GFN1-xTB (tight binding) gives Ag7Cd [No. 65] an atomic volume of 18.8 Å^3/atom.
PET-OMAD-S+D3(BJ) (machine-learned potential) gives W2S3Se [Pmm2] an atomic volume of 17.1 Å^3/atom.
PBE predicts that B20 cobalt monosilicide ((001) in-plane biaxial strain of +0.5%) has an atomic volume of 10.9 Å^3/atom.
PBE gives Fe9PtNi2 [No. 123] an atomic volume of 12.2 Å^3/atom.
PBEsol gives LaRu3Si2 [No. 191] ((0001) in-plane biaxial strain of -1.6%) an atomic volume of 16.1 Å^3/atom. When unstrained LaRu3Si2 (P63/m) is measured, the volume is 16.55 Å³/atom (diffraction).
PBE+D3(BJ) predicts that Cd2ZnCl6 [No. 164] (uniaxial strain ∥ [11-20]: +4.5%) has an atomic volume of 24.2 Å^3/atom.
PBEsol gives YSc [No. 187] (uniaxial strain ∥ [0001]: -0.75%) an atomic volume of 27.2 Å^3/atom.
PET-OMat-S (machine-learned potential) predicts that AgInS2 [P3m1] has an atomic volume of 25.5 Å^3/atom. As measured, AgInS2 (R-3m) has a volume of 19.76 Å³/atom (diffraction).
PBEsol gives Ta3Ge4Si2 [C2] an atomic volume of 15.3 Å^3/atom.
PBE+D3(BJ) gives AlB3N3As [No. 156] (pressure: 4 GPa) an atomic volume of 10.2 Å^3/atom.
PET-OMAD-S (machine-learned potential) predicts that In3Ga3NSb5 [No. 8] has an atomic volume of 27.6 Å^3/atom.
SevenNet-l3i5 (machine-learned potential) predicts that Mg2ZnO3 [No. 71] has an atomic volume of 9.8 Å^3/atom.
vdW-DF-cx gives CuPt-ordered InGaAs2 (uniaxial strain ∥ [0001]: +1.5%) an atomic volume of 26.6 Å^3/atom.
PET-OMat-S+D3(BJ) (machine-learned potential) gives LiCl (lithium chloride) [No. 225] (pressure: 3 GPa) an atomic volume of 14.8 Å^3/atom. Measurements on LiCl (Fm-3m) at ambient pressure find a volume of 17.00 Å³/atom (diffraction).
LAK predicts that CuCd [Pm-3m] has an atomic volume of 17.1 Å^3/atom.
PBEsol predicts that rock-salt barium sulphide [No. 225] has an atomic volume of 31.9 Å^3/atom. Experimentally, it has a volume of 32.58 Å³/atom (diffraction).